DFT results

## LaMg5Ga2 [Immm]
PET-OMAD-S (machine-learned potential) results
mean atomic volume: 22.7 A^3/atom

## SrLaCu2Ge12 [I4/mmm], (100) biaxial strain, ε = -0.5%
PBEsol results
mean atomic volume: 20.2 A^3/atom

## Ti4GeC2Se [P-6m2]
r2SCAN results
mean atomic volume: 13.4 A^3/atom

## BaAg2Ge2 [I4/mmm], +2.4% uniaxial strain parallel to [100]
SevenNet-l3i5 (machine-learned potential) results
mean atomic volume: 24.0 A^3/atom
experiment: unstrained BaAg2Ge2 (I4/mmm): volume 22.42 Å³/atom (diffraction)

## CsNaMgCdBi2 [Pmm2]
LDA results
mean atomic volume: 33.8 A^3/atom

## Ir3Rh5 [P4/mmm]
r2SCAN results
mean atomic volume: 14.0 A^3/atom

## ordered Sr0.5Ca0.5P2 [C2]
PET-MAD-S 1.6 (machine-learned potential) results
mean atomic volume: 22.4 A^3/atom

## CdCoC4N4Se4 [I-4]
PBEsol results
mean atomic volume: 21.4 A^3/atom